Simulation summary

PBE+rVV10L predicts that tetragonal LaYAl₂O₆ in #121 (-1.6% axial strain in the [100] direction) has a calculated E_g of 3.55 eV.
HSE06@PBE gives tetragonal Y₃Si₆N₁₁ in #100 (at 6 gigapascals) a calculated E_g of 4.43 eV.
RPBE predicts that trigonal SrZn₂Sb₂ in #164 (-1.5% axial strain in the [112̄0] direction) has a calculated E_g of 0.00 eV. As measured, unstrained SrZn2Sb2 (P-3m1) has a band gap of 0.27 eV (polycrystal, thermal gap from the Seebeck maximum).
PBEsol gives CoNiGe2 in Pmm2 (on the lattice of CoNiSn2) a calculated E_g of 0.00 eV.
GLLB-SC gives monoclinic ordered Mg₀.₂₅Cd₀.₅Hg₀.₂₅Te in #8 a calculated E_g of 1.50 eV.
PBEsol predicts that tetragonal TiNbRu₂ in #123 ((001)-plane biaxial strain: +1%) has a calculated E_g of 0.00 eV.
LDA predicts that rhombohedral HfV in #166 has a calculated E_g of 0.00 eV.
r2SCAN predicts that monoclinic In₃GaAl₂N₆ in #8 has a calculated E_g of 1.30 eV.
PBE gives rhombohedral ordered Sc₀.₈Al₀.₂N in #166 (-3.6% equibiaxial strain in (0001), other strain components zero) (remark: doubtful: the gap is so narrow that the bands may be crossed or inverted) a calculated E_g of 0.07 eV.
HSE06@PBE predicts that monoclinic Zn₂HgS₂Se in #8 has a calculated E_g of 1.93 eV.
r2SCAN+rVV10 gives rhombohedral antimony arsenide in #160 a calculated E_g of 0.00 eV. In experiments on it, the band gap is 0 eV (metallic, no gap).
PBE predicts that rhombohedral tetratantalum hafnium pentacarbide in #166 ((0001)-plane biaxial strain: -1%) has a calculated E_g of 0.00 eV.
HSE06@PBE gives monoclinic Ge₂BiSbS₅ in #8 (-0.5% axial strain in the [001] direction) a calculated E_g of 0.67 eV.
PBEsol gives ZrNb2N3 in P-3m1 (at 4 GPa) a calculated E_g of 0.00 eV.
revTPSS gives Zn7Se2Te5 in R3m a calculated E_g of 0.71 eV.
r2SCAN+D3(BJ) gives zinc-blende ZnTe (-3% equibiaxial strain in (110), other strain components zero) a calculated E_g of 2.07 eV. Measurements on unstrained ZnTe (cubic, F-43m) find a band gap of 2.25 eV (300 K).
LDA gives Cu2CdSnO4 in P-3m1 (-0.8% biaxial strain in the (11-20) plane) a calculated E_g of 0.00 eV.
PBEsol predicts that rhombohedral ordered Mg₀.₅Zn₀.₅O in #166 has a calculated E_g of 2.03 eV. Experimentally, Mg0.5Zn0.5O (alloy, P63mc) has a band gap of 4.5 eV (film).
HSE06 predicts that orthorhombic ordered Ga₀.₅Al₀.₅Sb₀.₂₅As₀.₇₅ in #38 has a calculated E_g of 1.11 eV.
RPBE gives tetragonal ordered Hf₀.₅Ti₀.₅O₂ in #119 a calculated E_g of 2.20 eV. When Hf0.5Ti0.5O2 (orthorhombic, Pbcn) is measured, the optical gap is 3.42 eV (film, annealed, indirect allowed transition, XPS Hf:Ti 0.38:0.62, optical absorption).
HSE06 predicts that an isolated sheet of SnPbSSe has a calculated E_g of 1.24 eV.
PBE0 gives ZrSn2PtSe8 in C2/m (+1.5% shear strain between [001] and [010]) a calculated E_g of 1.38 eV.
PBE+SOC gives trigonal TaMoC₂ in #164 a calculated E_g of 0.00 eV.
HSEsol predicts that Sc2CCl2 in P-3m1 (on the lattice of Ti2CCl2) has a calculated E_g of 1.12 eV.